{"formula": "Ga3Al3N4As2", "sg": "Cm, no. 8", "xc": "DFT (PBE)", "remark": "without LO-TO splitting", "top zone-centre optical mode [1/cm]": 585}
{"formula": "In2AuP3", "sg": "P3m1, no. 156", "xc": "PET-OMAD-S (machine-learned potential)", "remark": "without LO-TO splitting", "top zone-centre optical mode [1/cm]": 314}
{"formula": "B1 BaSe", "experiment": "highest zone-centre phonon = 100 cm⁻¹ (infrared reflection TO mode)", "xc": "DFT (PBEsol)", "remark": "without LO-TO splitting", "top zone-centre optical mode [1/cm]": 108}
{"formula": "AlBAsSb", "sg": "Pmm2, no. 25", "xc": "PET-OMat-S (machine-learned potential)", "remark": "without LO-TO splitting", "top zone-centre optical mode [1/cm]": 538}
{"formula": "SrCaAlTaO6", "sg": "F-43m, no. 216", "xc": "PET-OMat-S (machine-learned potential)", "remark": "without LO-TO splitting", "top zone-centre optical mode [1/cm]": 860}
{"formula": "Cs2HgS", "sg": "Fm-3m, no. 225", "xc": "DFT (PBEsol)", "remark": "without LO-TO splitting", "top zone-centre optical mode [1/cm]": 97}
{"formula": "IrNiGe", "sg": "P6_3/mmc, no. 194", "xc": "PET-OMat-S (machine-learned potential)", "remark": "without LO-TO splitting", "top zone-centre optical mode [1/cm]": 252}
{"formula": "YAlO3", "sg": "R-3c", "case": "+3% biaxial strain in the (0001) plane", "xc": "DFT (PBE)", "remark": "without LO-TO splitting", "top zone-centre optical mode [1/cm]": 683}
{"formula": "Zn2HgSTe2", "sg": "P3m1, no. 156", "xc": "DFT (PBE)", "remark": "without LO-TO splitting", "top zone-centre optical mode [1/cm]": 250}
{"formula": "TaCuAl2", "sg": "I-4m2, no. 119", "xc": "MACE-MPA-0 (machine-learned potential)", "remark": "without LO-TO splitting", "top zone-centre optical mode [1/cm]": 342}
{"formula": "matlockite-type BaFI", "sg": "P4/nmm", "xc": "DFT (r2SCAN)", "remark": "without LO-TO splitting", "top zone-centre optical mode [1/cm]": 248}
{"formula": "Hf2S3Te", "sg": "Ima2", "xc": "MACE-MPA-0 (machine-learned potential)", "remark": "without LO-TO splitting", "top zone-centre optical mode [1/cm]": 308}
{"formula": "WMoS2Se2", "sg": "P-6m2, no. 187", "case": "-0.75% uniaxial strain parallel to [1-100]", "xc": "PBE+D3(BJ)", "remark": "without LO-TO splitting", "top zone-centre optical mode [1/cm]": 426}
{"formula": "YIn3N4", "sg": "R-3m", "xc": "MACE-MPA-0 (machine-learned potential)", "remark": "without LO-TO splitting", "top zone-centre optical mode [1/cm]": 495}
{"formula": "Hf2Zr2CN3", "sg": "R-3m, no. 166", "xc": "PET-OMat-S (machine-learned potential)", "remark": "without LO-TO splitting", "top zone-centre optical mode [1/cm]": 583}
{"formula": "AlB2", "sg": "P6/mmm", "case": "+1.5% biaxial strain in the (10-10) plane", "experiment": "unstrained AlB2 (hexagonal AlB2-type, P6/mmm): highest zone-centre phonon = 980 cm⁻¹ (Raman scattering)", "xc": "PET-OMAD-S (machine-learned potential)", "remark": "without LO-TO splitting", "top zone-centre optical mode [1/cm]": 944}